| Compound | Space group | experiment | Method | Incompressibility [GPa] |
|---|---|---|---|---|
| Hf3CN2 | Immm | - | PET-MAD-S 1.6 (machine-learned potential) | 225 |
| Se | Pm-3m, cubic | Se (phase not stated): bulk modulus = 9.1 GPa (measurement temperature between 1 and 300 K) | PBEsol+D3(BJ) | 89 |
| Nb3O10Ta | Pm, monoclinic | - | GGA-PBE | 21 |
| zinc-blende CdO | - | CdO (Fm-3m): bulk modulus = 150 GPa (powder, high-pressure X-ray diffraction) | GGA-PBE | 92 |
| As2Ga3In3P3Sb | Pm, monoclinic | - | PET-OMat-S (machine-learned potential) | 55 |
| S2Se4Sn3 | Cm, monoclinic | - | MACE-MPA-0+D3(BJ) (machine-learned potential) | 30 |
| Ni3Ru3ScZr | P-4m2, tetragonal | - | MACE-MPA-0 (machine-learned potential) | 165 |
| Li2Na2Nb3O12Ta | R3, rhombohedral | - | MACE-MPA-0 (machine-learned potential) | 93 |
| AlB2BaO7Sc | R3, rhombohedral | - | GGA-PBE | 77 |
| C2HfSi | R3m, rhombohedral | - | PET-MAD-S 1.6 (machine-learned potential) | 158 |
| Al2Ga2InP5 | R3m, rhombohedral | - | PET-OMat-S+D3(BJ) (machine-learned potential) | 79 |
| GaIn4P5 | R3m, rhombohedral | - | GGA-PBE | 62 |
| zinc-blende GaSb | - | bulk modulus = 56.1 GPa (4-coordinated) | GGA-PBE | 45 |
| AsPS4Sb4 | Cm, monoclinic | - | PET-OMAD-S (machine-learned potential) | 34 |
| B4Mo | Immm, orthorhombic | - | PET-OMat-S (machine-learned potential) | 248 |
| CoGeNiSi | Pmn2_1, orthorhombic | - | PET-OMat-S (machine-learned potential) | 161 |
| AlCl6Ga | C2, monoclinic | - | PET-OMat-S+D3(BJ) (machine-learned potential) | 20 |
| NaH3SO5 | Cc | - | r²SCAN | 28 |
| In4Ga2TeSe5 | Cm | - | PET-OMat-S+D3(BJ) (machine-learned potential) | 27 |
| Ge3SnTe4 | Pm-3m, cubic | Ge3SnTe4 (alloy, R3m): bulk modulus = 34 GPa (resonant ultrasound spectroscopy at room temperature) | GGA-PBEsol | 54 |
| Ba2H6LiNaPd2 | P-3m1, trigonal | - | GGA-PBEsol | 41 |
| HfZrGeSiO8 | I-4 | - | SevenNet-l3i5+D3(BJ) (machine-learned potential) | 231 |
| As2CoFe | Pmn2_1, orthorhombic | - | MACE-MPA-0 (machine-learned potential) | 147 |
| Cu3Sn2Bi | P-3m1 | - | PET-OMat-S (machine-learned potential) | 67 |